First-principles data

MoVS2Se2 (space group P3m1, trigonal), at 1 GPa by HSE06+D3(BJ) (remark: doubtful) → theoretical E_gap 0.25 eV
Nb5Pb3 (space group Cmmm, orthorhombic) by HSE06 hybrid DFT → theoretical E_gap 0.00 eV
Sr2ScNbO6 (space group Fm-3m, cubic), on the lattice of Ba2ScNbO6 by HSE06 hybrid DFT → theoretical E_gap 4.23 eV
wolframite-type MgWO4 (space group P2/c, monoclinic), +2% biaxial strain in the (001) plane by r2SCAN meta-GGA → theoretical E_gap 3.78 eV; vs observed: MgWO4 (P2/c): optical gap = 4.17 eV (at an unstated temperature, by ultraviolet–visible spectroscopy, on a sample made by solid-state reaction)
Hf3Ir2Cu (space group P4/mmm) by HSE06 hybrid DFT → theoretical E_gap 0.00 eV
Sr2IrGa (space group R3m, rhombohedral) by r²SCAN+SOC → theoretical E_gap 0.00 eV
wurtzite BP (space group P63mc) by SCAN → theoretical E_gap 1.29 eV; vs observed: BP (F-43m): band gap = 2.0 eV (298 K)
Cu2In (space group C2/c, monoclinic), +2.4% biaxial strain in the (010) plane by HSE06 hybrid DFT → theoretical E_gap 0.00 eV